DFT results

CoGa₅Lu [P4/mmm, No. 123], +1.6% [110] uniaxial strain by GGA-PBEsol → cell volume per atom 16 Å³ per atom
Fr₂LiNaSe₂ [P-4m2, No. 115] by GGA-PBEsol → formation energy per atom -1.1 eV per atom
Ag₂GeS₃ [Cmc2₁, No. 36] by GW (G0W0@r2SCAN) → computed direct gap E_g,dir 1.827 eV [observed: smallest direct gap 2.13 eV (powder, UV-vis diffuse reflectance)]
Ba2MnSO6 [P4/mmm] by r²SCAN (remark: not the ground state) → magnetization M 0.4 μB/atom
cubic potassium hexabromotellurate(IV) [Fm-3m, No. 225], -1% [001] uniaxial strain by MACE-MPA-0+D3(BJ) (machine-learned potential) → cell volume per atom 34 Å³ per atom [observed: unstrained K2TeBr6 (Fm-3m): volume 34.47 Å³/atom (diffraction)]
PtCu6Al7 [P2/m] by r2SCAN+rVV10 → formation energy per atom -0.3 eV per atom
Al₃Cd₂GaTe₈ [C2, No. 5], lattice fixed to that of Mg₂Al₃GaTe₈ by GGA-PBEsol → reciprocal of the direction-averaged inverse hole effective mass 0.272 mₑ
Ti4MoWNi2 [P4/mmm] by r²SCAN → density 8.344 g cm⁻³, mean nearest-neighbor separation 2.664 Å, lattice parameter along the a axis 4.404 Å, unit-cell parameter c 6.040 Å, average W-site bond length (8 nearest neighbors) 2.682 Å